| compound | symmetry | system | functional | result | experiment |
|---|---|---|---|---|---|
| BP grown at 1100 °C and anion share 1 with Be and O doping concentrations of 10^18 and 10^16 cm⁻³ | - | - | VASP (PBEsol with hybrid band edges) | log10 of the holes per cm³ 17.79; acceptor level 0.0792 eV; supersaturation 1.28 eV | - |
| LaRu2Si2 | I4/mmm | - | r²SCAN | volume 18 Å³/atom | - |
| HgMoO4 | C2/c | - | r2SCAN+D4 | density 7.35 g/cm³; energy above competing phases -66 meV/atom | - |
| Y2Ge3Cl12(01-12) surface | P-3 | - | r2SCAN+D4 | surface energy 0.2 J/m2 | - |
| LaRuSn | P4/nmm | - | r²SCAN | net magnetic moment 0.0 μB/atom | - |
| Tl2SrXeS2 | R-3m | start: r²SCAN | GW (G0W0@r2SCAN) | calculated band gap 3.5 eV | - |
| CsRbH2 | P4/mmm | - | HSE06 | calculated least direct gap 3.86 eV | - |
| K2MoO4 | C2/m | - | r²SCAN | net magnetic moment 0.0 μB/atom | - |
| CsCl-type TmMg | - | - | r²SCAN | volume 26 Å³/atom | volume = 25.47 Å³/atom (diffraction) |
| La2ZrS5 | Pnma | - | r²SCAN | volume 22 Å³/atom | volume = 21.71 Å³/atom (100 K, diffraction) |
| ZrGa(001) surface | I41/amd | - | r²SCAN | work function 3.1 eV | - |
| Li2PbZnO4(100) surface | I-42m | - | r2SCAN+rVV10 | semilocal ionisation energy 7.70 eV; semilocal electron affinity 6.54 eV | - |
| Rb8Sb2O9 | P-1 | - | r²SCAN | net magnetic moment 0.0 μB/atom | - |
| α-La2S3 | - | - | HSE06 | calculated least direct gap 1.76 eV | La2S3 (γ, Th3P4-defect structure, I-43d): optical gap = 2.9 eV |
| RbCu4S3 | P4/mmm | - | r²SCAN | formation energy -0.5 eV/atom | - |
| RbNdTe4 | P4/nbm | - | r2SCAN+rVV10 | density 5.65 g/cm³; energy above competing phases -1 meV/atom | - |